When monoclinic Ag2H6As2IBr (Pm, #6) is calculated with r²SCAN+D4, the lowest optical phonon at the zone centre (negative if imaginary) is 18.66 cm⁻¹, the mean electronic relative permittivity is 4.086 and the long-wavelength refractive index (mean over directions) is 2.021. In experiments on CdIn2S4 (Fd-3m), the volume is 22.48 Å³/atom (diffraction). When tetragonal CdIn2S4 (I-42m, #121) is calculated with r²SCAN+SOC, the volume is 26.0 Å³/atom. We ran MVS on NaAlSeS (C2) and found that its mean electron effective mass is 0.30 m_e. We ran OFR2 on orthorhombic SnSiO4 (Cmmm, #65) (+1% biaxial strain parallel to (010)) and found that its volume is 10.1 Å³/atom. We ran optB88-vdW on tetragonal Ga2SeI4 (I4/mmm, #139) and found that its mean electron effective mass is 0.37 m_e. We ran PBEsol+D3 on monoclinic Ca4O3F2 (C2/m, #12) (remark: doubtful) and found that its hole mass (harmonic mean over directions) is 1.583 m_e. When monoclinic Sb4TeSe5 (Cm, #8) is calculated with LDA (remark: without LO-TO splitting), the highest zone-center phonon frequency is 200 cm-1. When orthorhombic LaZnGe (Imma, #74) is calculated with PBEsol, the lowest optical phonon at the zone centre (negative if imaginary) is 59.44 cm⁻¹, the electron-phonon coupling constant λ is 0.468 and the electrons' mean free path at 300 K is 3.976 nm. We ran PBEsol on Ga5Al3Sb2As6 (Amm2) and found that its formation energy is -0.28 eV/atom. When rhombohedral HgAlAsSe (R3m, #160) is calculated with PBEsol+D3(BJ), the mean electron effective mass is 0.04 m_e. We ran DSH on rhombohedral MgZnTe2 (R3m, #160) and found that its computed smallest direct gap is 2.665 eV. We ran PBEsol on hexagonal SrCd2Al3 (P6/mmm, #191) and found that its resistivity times mean free path, ρλ (in the basal plane) is 11.21 10⁻¹⁶ Ω m², its resistivity times mean free path, ρλ (along c) is 10.91 10⁻¹⁶ Ω m², its Poisson's ratio (Hill average) is 0.315, its longitudinal speed of sound in a polycrystal is 4.189 km/s, its transverse speed of sound in a polycrystal is 2.179 km/s and its elastic Debye temperature is 259.0 K. When tetragonal PdAl4Si (P4/mmm, #123) is calculated with HSE06, the computed band gap is 0.00 eV. We ran PBEsol on tetragonal Zr4AlGe (I422, #97) and found that its lowest optical phonon at the zone centre (negative if imaginary) is 103.7 cm⁻¹. We ran DD-RSH-CAM on orthorhombic CsBi2F7 (Cmmm, #65) ([001] axis strained uniaxially by +1.5%) and found that its computed smallest direct gap is 7.121 eV. We ran PBEsol on tetragonal W2V3MoCr2 (I4mm, #107) and found that its longitudinal speed of sound in a polycrystal is 5.947 km/s, its transverse speed of sound in a polycrystal is 3.010 km/s and its elastic Debye temperature is 422.2 K. We ran r2SCAN on orthorhombic W2Ru3Ag3 (Amm2, #38) (constrained to the W2Ru3Ir3 lattice) and found that its electron-phonon coupling constant λ is 0.333 and its electrons' mean free path at 300 K is 4.888 nm. We ran HISS on orthorhombic AgAuCuVTe4 (P222, #16) and found that its bulk modulus is 24 GPa. Experiment gives SrO (Fm-3m) a cohesive energy of 5.2 eV per atom (atomization enthalpy at 298 K, from measured heats, thermochemical cycle). We ran AFQMC on zinc blende SrO and found that its cohesive energy is 4.965 eV/atom. When orthorhombic LaFeSi3 (Fmm2, #42) is calculated with PET-OMat-S (machine-learned potential), the volume is 17.1 Å³/atom. We ran evGW@r²SCAN on cubic NaMoTl2F6 (Fm-3m, #225) (+1% biaxial strain parallel to (111)) and found that its computed band gap is 4.48 eV. When rhombohedral ZrTiN2 (R-3m, #166) is calculated with r²SCAN+D3(BJ)-ATM, the resistivity times mean free path, ρλ (in the basal plane) is 7.276 10⁻¹⁶ Ω m², the resistivity times mean free path, ρλ (along c) is 6.551 10⁻¹⁶ Ω m² and the energy relative to the P-6m2 structure is -94.44 meV/atom. When tetragonal K4H3F (I4/mmm, #139) is calculated with DD-r²SCANH+SOC, the computed smallest direct gap is 6.852 eV. We ran OFR2 on tetragonal TiTa2W3 (P4/mmm, #123) (remark: doubtful: it includes the strain energy of another functional's geometry) and found that its formation energy is -0.03 eV/atom. When Tl2ThSnS4 (P2/m) is calculated with HSE06, the mean distance from the Tl site to its 6 nearest neighbours is 3.277 Å. We ran WC on orthorhombic Pd3Cu2Ge (Cmmm, #65) ([010] axis strained uniaxially by -3%) and found that its density of states within about 0.2 eV of the Fermi level is 0.261 states/eV per atom. We ran r2SCAN on Sc2HfN (Immm) and found that its lattice constant a is 3.303 Å, its lattice constant b is 4.379 Å, its lattice constant c is 10.02 Å, its density is 6.469 g/cm³, its mean distance to the nearest neighbour is 2.217 Å and its shortest distance from N to its first shell of neighbours is 2.189 Å. When trigonal Ta2Zr4C3 (P3m1, #156) is calculated with PBEsol, the volume is 15.5 Å³/atom. When monoclinic BaAuO2 (C2/m, #12) is calculated with r²SCAN+D3(BJ)-ATM, the formation energy is -1.66 eV/atom. We ran MACE-MPA-0 (machine-learned potential) on tetragonal Cu2ZnPbSe4 (I-42m, #121) (remark: without LO-TO splitting) and found that its highest zone-center phonon frequency is 196 cm-1. When trigonal Cu2Co (P-3m1, #164) is calculated with PBEsol, the elastic constant C44 is 39.13 GPa and the largest spin moment on one atom is 1.490 μB. When kotulskite (PdTe) (P63/mmc) (+1% biaxial strain in the (0001) plane, other dimensions held) is calculated with r2SCAN, the lowest optical phonon at the zone centre (negative if imaginary) is 64.64 cm⁻¹.